[rVV10] C2H2N4O12 in P21/c, ε_biax = +2.4% in the (010) plane: energy relative to the unstrained cell = 0.834 meV/atom, mean in-plane stress, positive in tension = 0.496 GPa
[HSE06] trirutile-type MgTa2O6, uniaxial strain ∥ [110]: +1.5%: mean transverse strain = -0.186 %
[PBEsol] intermetallic Ni2CuIn2 in P3m1: elastic constant C33 = 241.3 GPa, elastic constant C44 = 27.44 GPa, Poisson's ratio (Hill average) = 0.357, longitudinal speed of sound in a polycrystal = 4.466 km/s, transverse speed of sound in a polycrystal = 2.103 km/s, elastic Debye temperature = 282.1 K
[r2SCAN] intermetallic Ni4AuSn in C2/m (remark: doubtful: it includes the strain energy of another functional's geometry): formation energy = 0.00 eV per atom
[PET-OMat-S (machine-learned potential)] VMo2Si3C6 in P3m1: lowest optical phonon at the zone centre (negative if imaginary) = 58.28 cm⁻¹
[vdW-DF-cx] ordered HfSe1.75Te0.25 in P3m1, -4.5% biaxial (0001) strain at constant perpendicular cell length: density of states within about 0.4 eV of the Fermi level = 0.202 states/eV per atom
[r2SCAN+D3(BJ)] C2H2Cl4 in P21/c (remark: without LO-TO splitting): highest zone-center phonon frequency = 3114 cm⁻¹
[r2SCAN] intermetallic ZrCo5 in F-43m, uniaxial strain ∥ [111]: -3.6%: net magnetic moment = 1.25 μB per atom
[r2SCAN] YPt2Pb in P63/mmc: formation energy = -0.88 eV per atom
[r2SCAN+D3(BJ)] COSe in R3m, at 4 GPa: hole mass (harmonic mean over directions) = 1.563 m_e
[WC] Hf3Sn5C4S2O2 in Pm: density of states within about 0.4 eV of the Fermi level = 0.176 states/eV per atom
[SevenNet-0 (machine-learned potential)] intermetallic Hf2RuNiBi2 in I-42d: formation energy = -0.36 eV per atom
[HSE12s] Mo2CrTiN4 in P-3m1: lowest optical phonon at the zone centre (negative if imaginary) = 133.3 cm⁻¹
[HSE06] Pt4NiCu3 in P4/mmm, +3% uniaxial strain along [100]: net magnetic moment = 0.21 μB per atom
[PBEsol] intermetallic Nb2Ni in P4/nmm: bulk modulus = 197 GPa
[HSE06] silver indium sulfide (AgInS2) in R-3m: calculated smallest direct gap = 0.907 eV [experimental value: AgInS2 (I-42d): band gap 1.87 eV (300 K)]